With GGA-PBE, we obtain for YCoGa5 (P4/mmm) (under 3 GPa) an atomic volume of 16.9 Å^3/atom.
With GGA-PBEsol, we obtain for TiNb4CN4 (C2/m) an atomic volume of 10.4 Å^3/atom.
Calculations on Ti2GaAl (Pmm2) (+1.5% uniaxial strain along [100]) with PET-OMat-S (machine-learned potential) yield an atomic volume of 16.1 Å^3/atom.
Calculations on cubic Pb2ScTaO6 (Fm-3m) with GGA-PBE yield an atomic volume of 13.8 Å^3/atom.
With GGA-PBEsol, we obtain for ZrVN2 (P-3m1) ((0001) biaxial strain, ε = -3%) an atomic volume of 9.9 Å^3/atom.
With PET-OMat-S+D3(BJ) (machine-learned potential), we obtain for RbAsF6 (rubidium hexafluoroarsenate) (R-3) (under 12 GPa) an atomic volume of 12.3 Å^3/atom.
With GGA-PBE, we obtain for PbSrHfSnO6 (Pmmm) (at 3 GPa) an atomic volume of 13.9 Å^3/atom.
Calculations on Si3C2Sn (I-4m2) (at 20 GPa) with GGA-PBE yield an atomic volume of 13.3 Å^3/atom.
With EAM (force field), we obtain for WCuAl4 (Cmme) (remark: doubtful: it relaxed to a cell whose proportions differ from the given one's by over 8%) an atomic volume of 17.9 Å^3/atom.
Calculations on demicheleite-(I) (bismuth sulfoiodide) with r2SCAN+D3(BJ) yield an atomic volume of 31.1 Å^3/atom. Measurements on BiSI (Pnma) find a volume of 29.62 Å³/atom (diffraction).
With GGA-PBE, we obtain for Hg5Se2Te3 (Cm) an atomic volume of 34.3 Å^3/atom.
Calculations on Ti4CN3 (Pmmm) (+3% biaxial strain in the (001) plane) with GGA-PBEsol yield an atomic volume of 9.8 Å^3/atom.